Calculated properties

## Pb4Bi4Se5Te5 (Pm, No. 6), +2.4% biaxial strain in the (001) plane
rev-vdW-DF2 results
volume: 32.4 Å3/atom

## AlMo5 (Cmmm, No. 65), +1.5% biaxial strain in the (010) plane
HSEsol results
volume: 15.2 Å3/atom

## V5W3Pd4 (I4mm, No. 107), I4mm order with 33% unlike pairs
r2SCAN results
volume: 14.5 Å3/atom

## CdMnSn (P4/nmm, No. 129)
r2SCAN results
remark: not the ground state
volume: 21.6 Å3/atom

## Ag2ZnBr2I2 (P1)
PBEsol results
volume: 31.2 Å3/atom

## HfZr5N6 (P-62m, No. 189)
PBEsol results
volume: 12.9 Å3/atom

## stannite Cu2CdSiTe4, -4.5% biaxial strain in the (100) plane
r2SCAN results
volume: 26.9 Å3/atom

## Mo6SnPb (P4/mmm, No. 123)
PBEsol results
volume: 16.6 Å3/atom

## Ba2UCuO6 (Fm-3m)
PET-OMat-S (machine-learned potential) results
volume: 15.1 Å3/atom

## Hf2CoSi2 (C2/m, No. 12), +3% biaxial strain in the (001) plane
PBEsol results
volume: 15.8 Å3/atom

## orthorhombic CaZrO3 (Pnma), +1.6% biaxial strain in the (010) plane
rigid-ion Morse (force field) results
volume: 13.2 Å3/atom
lab value: unstrained CaZrO3 (Pnma): volume = 12.87 Å³/atom (diffraction)

## L12 TiPd3, -3.6% uniaxial strain along [111]
MACE-MPA-0 (machine-learned potential) results
volume: 14.9 Å3/atom
lab value: unstrained TiPd3 (Pm-3m): volume = 13.94 Å³/atom (diffraction)

## In2Ga2SSe3 (Pm)
rev-vdW-DF2 results
volume: 26.5 Å3/atom

## MoPdS4 (P21/c)
r2SCAN results
volume: 16.7 Å3/atom

## W4Cr3 (R-3m, No. 166)
r2SCAN results
volume: 14.1 Å3/atom

## Ca6SiGeO2 (P4/mmm, No. 123)
SevenNet-l3i5 (machine-learned potential) results
volume: 21.2 Å3/atom

## Ti3GaN (Cmcm, No. 63)
HSE12s results
volume: 13.3 Å3/atom

## Mn4Ni5 (I4/mmm, No. 139), -1.5% biaxial strain in the (001) plane
PBEsol results
remark: not the ground state
volume: 11.0 Å3/atom

## VRuCo2 (P4/mmm, No. 123)
PBEsol results
volume: 11.4 Å3/atom

## IrPt (I4_1/amd, No. 141)
r2SCAN-L results
volume: 15.1 Å3/atom

## wurtzite ZnS, started as wurtzite
r2SCAN results
volume: 19.6 Å3/atom
lab value: volume = 19.81 Å³/atom (diffraction)

## CdHgZn2S4 (Ama2)
PET-OMAD-S (machine-learned potential) results
volume: 21.9 Å3/atom

## Si2C3 (Imma, No. 74), +0.8% biaxial strain in the (010) plane
r2SCAN+D3(BJ) results
volume: 11.1 Å3/atom

## C18H12BrN3O3 (P-1, No. 2)
r2SCAN+D3(BJ) results
volume: 10.1 Å3/atom